Computed values

formula	symmetry	system	theory	remark	mean atomic volume [Å3/atom]	experiment
C54 niobium disilicide	Fddd, no. 70	-	PET-OMat-S (machine-learned potential)	-	14.8	NbSi2 (P6222): volume = 14.60 Å³/atom (diffraction)
Hf₂Ge	I4/mcm, no. 140	+0.75% biaxial strain in the (001) plane	SevenNet-l3i5 (machine-learned potential)	-	19.6	-
PtGa₃	Pm3̄n, no. 223	-	r²SCAN	-	15.6	-
calcium cyanamide	R3̄m, no. 166	-	PET-MAD-S 1.6 (machine-learned potential)	-	14.7	volume = 14.54 Å³/atom (diffraction)
rock-salt CsF	Fm-3m	-	PET-OMAD-S (machine-learned potential)	-	26.3	volume = 27.11 Å³/atom (diffraction)
Ag	Fm-3m	+0.75% biaxial strain in the (001) plane	PBEsol+SOC	doubtful: the k-mesh, or the interpolation on it, may be too coarse	16.6	unstrained Ag (Fm-3m): volume = 17.05 Å³/atom (293 K, diffraction)
NaIn2	P63/mmc	-	LDA	-	24.6	-
β-magnesium silicide	-	-2.4% biaxial strain in the (001) plane	r2SCAN+D3(BJ)	-	20.0	unstrained Mg2Si (Fm-3m): volume = 21.22 Å³/atom (diffraction)
WTiN₂	P6̄m2, no. 187	-	LDA	-	9.5	-
3C-silicon carbide	-	-	GGA-PBE	-	10.5	volume = 10.35 Å³/atom (diffraction)
bcc potassium metal	-	-	PET-MAD-S 1.6 (machine-learned potential)	-	75.4	volume = 75.62 Å³/atom (diffraction)
TiP-type ZrAs	P63/mmc	+2% biaxial strain in the (0001) plane	WC	-	20.4	unstrained ZrAs (P63/mmc): volume = 20.16 Å³/atom (diffraction)
AlB2-type titanium diboride	-	-	GGA-PBEsol	-	8.4	volume = 8.59 Å³/atom (diffraction)
IrZrSi₃	I4mm, no. 107	-	GGA-PBE	-	16.2	-
CsCl-type cesium bromide	-	-	PET-OMAD-S (machine-learned potential)	-	38.1	-
cesium hexaiodotellurate	Fm3̄m, no. 225	at 1 GPa	r²SCAN	-	43.5	-
LiKTe	P4/nmm, no. 129	+2% uniaxial strain along [001]	PET-OMat-S (machine-learned potential)	-	30.7	unstrained LiKTe (P4/nmm): volume = 30.12 Å³/atom (diffraction)
RbO	P6₃/mmc, no. 194	-	MACE-MPA-0 (machine-learned potential)	-	22.7	-
HfSiC2	P3m1	-	PET-OMat-S (machine-learned potential)	-	13.3	-
boron nitride	F4̄3m, no. 216	at 8 GPa	GGA-PBEsol	-	5.8	BN (F-43m) at ambient pressure: volume = 5.91 Å³/atom (diffraction)
wurtzite MgS	P63mc	-	GGA-PBEsol	-	22.5	MgS (Fm-3m): volume = 17.61 Å³/atom (diffraction)
AgCu2Sn	P-6m2	-	GGA-PBEsol	-	17.3	-
D022 tantalum trialuminide	-	at 3 GPa	GGA-PBEsol	-	15.3	TaAl3 (I4/mmm) at ambient pressure: volume = 15.75 Å³/atom (293 K, diffraction)
HgSr₂N₂	I4/mmm, no. 139	-	GGA-PBEsol	-	19.7	-